Calculated properties

| Compound | Symmetry | System | Theory | Remark | Result | experiment |
|---|---|---|---|---|---|---|
| Ni2AgIn2 | - | (11-20) film, about 9 Å thick, with Co for the outermost Ag | HSE06 hybrid DFT | - | near-Fermi-level density of states (DOS, window half-width ≈ 0.2 eV) 0.417 states/eV per atom; spin polarisation of the electronic states near the Fermi level -6.62 %; maximum site-projected spin moment 2.063 μB | - |
| Rh-Pt compound Rh$_2$Pt | I4/mmm | (100) face, film thickness 5.4 Å | mBEEF | doubtful | near-Fermi-level density of states (DOS, window half-width ≈ 0.2 eV) 1.853 states/eV per atom | - |
| Rh-Ni-Zn compound Rh$_4$NiZn | - | (100) thin film, approximately 13 Å thick, indexed in the unit cell of the ordered structure | DFT (PBEsol) | - | near-Fermi-level density of states (DOS, window half-width ≈ 0.2 eV) 1.582 states/eV per atom | - |
| copper antimonide Cu$_8$Sb | - | (110) thin film, ~11 Å thick, outermost Cu replaced by Au | HSE06 hybrid DFT | doubtful | near-Fermi-level density of states (DOS, window half-width ≈ 0.2 eV) 0.253 states/eV per atom | - |
| Ti-Mo-Au compound Ti$_2$MoAu | P4/mmm | - | r2SCAN+SOC | - | near-Fermi-level density of states (DOS, window half-width ≈ 0.2 eV) 0.757 states/eV per atom; average band velocity magnitude at E$_F$ 3.335 10⁵ m/s | - |
| Nb-Mo compound Nb$_4$Mo | I4/m | (110) face, film thickness 15.4 Å | mBEEF | - | near-Fermi-level density of states (DOS, window half-width ≈ 0.2 eV) 1.018 states/eV per atom | - |
| Co-Ag-Al compound CoAgAl$_2$ | P$\bar{3}$m1 | (11$\bar{2}$0) face, film thickness 8.5 Å | r2SCAN meta-GGA | - | near-Fermi-level density of states (DOS, window half-width ≈ 0.2 eV) 0.446 states/eV per atom; spin polarisation of the electronic states near the Fermi level -15.71 %; maximum site-projected spin moment 1.509 μB | - |
| Ta-Mo-Co compound Ta$_6$Mo$_5$Co | Immm | (001) face, film thickness 20.2 Å | DFT (PBEsol) | - | near-Fermi-level density of states (DOS, window half-width ≈ 0.2 eV) 0.740 states/eV per atom | - |
| Ta-Cr compound Ta$_2$Cr | I4/mmm | (001) face, film thickness 9.7 Å | HSE06 hybrid DFT | - | near-Fermi-level density of states (DOS, window half-width ≈ 0.2 eV) 0.378 states/eV per atom | - |
| Co-Pt-Ni compound Co$_2$PtNi$_8$ | C2/m | (100) face, film thickness 6.1 Å | DFT (PBEsol) | - | near-Fermi-level density of states (DOS, window half-width ≈ 0.2 eV) 1.464 states/eV per atom; spin polarisation of the electronic states near the Fermi level -76.63 %; maximum site-projected spin moment 2.036 μB | - |
| zirconium gallium nitride Zr$_2$GaN | R3m | - | TM | - | near-Fermi-level density of states (DOS, window half-width ≈ 0.2 eV) 0.402 states/eV per atom; average band velocity magnitude at E$_F$ 4.401 10⁵ m/s | - |
| tantalum niobium nitride TaNbN | P2$_1$/m | (010) face, film thickness 9.3 Å | DFT-LDA | - | near-Fermi-level density of states (DOS, window half-width ≈ 0.2 eV) 0.612 states/eV per atom | - |
| lanthanum aluminum silicide La$_2$AlSi | Pmc2$_1$ | (010) face, film thickness 6.1 Å | DFT-LDA | - | near-Fermi-level density of states (DOS, window half-width ≈ 0.2 eV) 1.143 states/eV per atom | - |
| rhodium cobalt selenide Rh$_2$CoSe$_6$ | - | (100) thin film, around 9 Å in thickness, indices relative to the ordered structure's axes, outermost Se exchanged for Te | rMS-RPBEl | doubtful: the average over energy may be far from the value at the Fermi level itself, and can even change the other way | near-Fermi-level density of states (DOS, window half-width ≈ 0.2 eV) 0.639 states/eV per atom | - |
| Co-Ni-Al compound Co$_2$NiAl$_3$ | P3m1 | (11$\bar{2}$0) face, film thickness 8.1 Å | r2SCAN meta-GGA | - | near-Fermi-level density of states (DOS, window half-width ≈ 0.2 eV) 0.547 states/eV per atom; spin polarisation of the electronic states near the Fermi level -25.18 %; maximum site-projected spin moment 1.921 μB | - |
| Sr-Ag compound Sr$_4$Ag | I4/m | (101) face, film thickness 11.2 Å | r2SCAN+D3(BJ)-ATM+SOC | - | near-Fermi-level density of states (DOS, window half-width ≈ 0.2 eV) 1.144 states/eV per atom | - |
| iron disilicide (FeSi$_2$) | P4/mmm | (110) face, film thickness 9.5 Å | optB86b-vdW | - | near-Fermi-level density of states (DOS, window half-width ≈ 0.2 eV) 0.499 states/eV per atom | - |
| Pt-Pd-Cu compound Pt$_3$Pd$_2$Cu | P$\bar{3}$m1 | - | HSE06 hybrid DFT | - | near-Fermi-level density of states (DOS, window half-width ≈ 0.2 eV) 0.951 states/eV per atom | - |
| CaRu$_2$GeAs | I4mm | - | vdW-DF3-opt2 | - | near-Fermi-level density of states (DOS, window half-width ≈ 0.2 eV) 0.544 states/eV per atom | - |
| francium niobium bromide Fr$_2$NbBr$_6$ | Fm$\bar{3}$m | (111) face, film thickness 12.4 Å | DFT (PBEsol) | - | near-Fermi-level density of states (DOS, window half-width ≈ 0.2 eV) 1.223 states/eV per atom | - |
| (10$\bar{1}$0) NiAs-type nickel polonide surface | - | film thickness 3.6 Å | HSE12s | - | near-Fermi-level density of states (DOS, window half-width ≈ 0.2 eV) 0.357 states/eV per atom | - |
| CaPdGa2Ge | I4mm | (100) surface, 4.1 Å film | vdW-DF3-opt1 | doubtful | near-Fermi-level density of states (DOS, window half-width ≈ 0.2 eV) 0.520 states/eV per atom | - |
| Ca-La compound CaLa | P4/nmm | - | WC | - | near-Fermi-level density of states (DOS, window half-width ≈ 0.2 eV) 1.283 states/eV per atom | - |
| platinum aluminum germanide PtAl$_4$Ge | - | (101) thin film, around 14 Å in thickness, indices relative to the ordered structure's axes, outermost Al exchanged for Ga | DFT (PBEsol) | - | near-Fermi-level density of states (DOS, window half-width ≈ 0.2 eV) 0.273 states/eV per atom | - |
| Au-Sn-Bi compound Au$_3$SnBi$_3$ | R$\bar{3}$ | (0001) face, film thickness 11.3 Å | r2SCAN meta-GGA | doubtful | near-Fermi-level density of states (DOS, window half-width ≈ 0.2 eV) 0.476 states/eV per atom | - |
| CaCu2As2 | P4/nmm | (100) surface, 8.2 Å film | r2SCAN meta-GGA | - | near-Fermi-level density of states (DOS, window half-width ≈ 0.2 eV) 0.496 states/eV per atom | - |
| Sr-Pd-Ga compound Sr$_2$Pd$_2$Ga | C2/c | - | HSE06 hybrid DFT | - | near-Fermi-level density of states (DOS, window half-width ≈ 0.2 eV) 0.252 states/eV per atom | - |
| W-Rh compound WRh | Pmma | - | r2SCAN meta-GGA | - | near-Fermi-level density of states (DOS, window half-width ≈ 0.2 eV) 0.703 states/eV per atom; average band velocity magnitude at E$_F$ 5.413 10⁵ m/s | - |
| V-Cr compound V$_5$Cr$_4$ | I4/mmm | (110) face, film thickness 12.3 Å | HSEsol | - | near-Fermi-level density of states (DOS, window half-width ≈ 0.2 eV) 0.729 states/eV per atom | - |
| Fe-Sn compound Fe$_3$Sn | P6$_3$/mmc | - | HSE06 hybrid DFT | - | near-Fermi-level density of states (DOS, window half-width ≈ 0.2 eV) 0.295 states/eV per atom; spin polarisation of the electronic states near the Fermi level -18.73 %; maximum site-projected spin moment 2.936 μB | ordered moment = 2.27 μB (single crystal, for Fe, 2 K, SQUID saturation magnetisation per Fe) |
| silver selenide Ag$_5$Se | P$\bar{6}$2m | (10$\bar{1}$0) face, film thickness 17.5 Å | DFT-LDA | - | near-Fermi-level density of states (DOS, window half-width ≈ 0.2 eV) 0.276 states/eV per atom | - |
| Sc6IrAg5 | Cmmm | (010) surface, 7.1 Å film | r2SCAN meta-GGA | - | near-Fermi-level density of states (DOS, window half-width ≈ 0.2 eV) 0.878 states/eV per atom | - |